Calculated properties

PBE run on SnSiGe2O8 [P2] (remark: doubtful: it includes the strain energy of another functional's geometry) finished: energy of mixing from SnGe3O8 and SnSi3O8 in the P2 structure = -7.305 meV/atom
rev-vdW-DF2 run on Hf3ZrSe8 [C2/m], sheet, 2 layers finished: electron affinity = 5.26 eV
PET-OMat-S (machine-learned potential) run on lead germanide (PbGe) [F-43m], (1 1 0) surface, film 9.1 angstroms in thickness finished: surface energy = 0.47 J/m²
vdW-DF-C09 run on orthorhombic zirconium ruthenium phosphide(0 1 0), film 5.8 angstroms in thickness finished: density of states within about 0.2 eV of the Fermi level = 0.663 states/eV per atom
vdW-DF-cx run on SnPtS2Se2 [Pm], P(Se) (next to 1 Pt and 2 Sn), substitution level 1/8 (remark: doubtful: it includes the strain energy of another functional's geometry) finished: substitution energy = 1.19 eV
PBEsol run on ordered In0.25Ga0.75P(0 1 0) [Cm], film 7.8 angstroms in thickness finished: surface energy = 0.78 J/m²
PBEsol run on bismuth(III) sulfide, P(S) (3-fold site) in a sheet, 8.33% P doping finished: net spin moment of the cell = 0.999 μB, largest spin moment on one atom = 0.131 μB
MACE-MPA-0 (machine-learned potential) run on Mg2HfTiO6 [R3m] finished: volume = 13.1 Å³ per atom
PBEsol run on Y-Ru compound Y3Ru [Pnma] finished: volume = 25.6 Å³ per atom
PBE+D3(BJ) run on CdPO3 [R3] finished: volume = 16.9 Å³ per atom
PBEsol run on hafnium zirconium tin oxide (Hf2ZrSnO8) [Pmmm] finished: lattice constant a = 3.207 Å, lattice constant b = 6.803 Å, lattice constant c = 6.835 Å
LDA run on double perovskite Ba2CaIrO6 finished: lattice constant a = 8.254 Å [observed: a = 8.364 Å (298 K, diffraction)]
RPBE run on titanium nickel silicide (TiNiSi2) [Pmm2], In(Si) (site 1 of 2), substitution level 1/16 finished: density of states within about 0.4 eV of the Fermi level = 0.539 states/eV per atom
PBE+D3 run on zinc-blende AlP [F-43m], Ge substituting for P, 1 in 16 (remark: doubtful) finished: substitution energy = 2.51 eV
PET-OMAD-S (machine-learned potential) run on Si2GeP4 [P21/m] (remark: doubtful: the cell and its end members may not have kept one structure) finished: energy of mixing from Si3P4 and Ge3P4 in the P63/m structure = 4.920 meV/atom
PBEsol run on scandium indium aluminum oxide (ScInAl2O6) [R3] finished: transverse speed of sound in a polycrystal = 4.441 km/s, elastic Debye temperature = 683.1 K
PBEsol run on Mn-Zn compound MnZn [Pm-3m], (1 1 0) surface, film 8.3 angstroms in thickness finished: surface energy = 1.86 J/m²
PBE run on wurtzite magnesia, neutral V(Mg), 36-atom cell, Mg-rich growth conditions finished: defect formation energy = 8.51 eV
optB88-vdW run on LiInO2 [I41/amd], Mn substituting for Li, 1 in 8 (remark: doubtful: the moment doesn't fit the electron count, so bands are partly filled on this k-mesh) finished: calculated widest gap near the Fermi level = 0.537 eV, calculated gap between filled and empty levels = 0.000 eV [observed: LiInO2 (I41/amd): optical gap = 4.0 eV (from a Tauc plot, at an unstated temperature, by diffuse reflectance, on a powder)]
PBEsol run on MoAs2 [C2/m] finished: energy of formation = -0.31 eV per atom
PBE run on w-boron nitride(10-10), film 6.6 angstroms in thickness finished: electron affinity = 1.29 eV [observed: BN (cubic, F-43m): electron affinity = -0.3 eV]
PBE+D3(BJ) run on InVSe4 [Pmn21], sheet, 1 layer finished: cleavage energy = 0.52 J/m²
PBEsol run on Hf2ZrSe3Te3 [Cm], 2D slab, number of layers: 1 finished: density of states within about 0.2 eV of the Fermi level = 0.201 states/eV per atom
PBE run on Pb3Cd2SeTe4 [R-3m], (11-20) surface, 4.4 Å film finished: electron affinity = 3.63 eV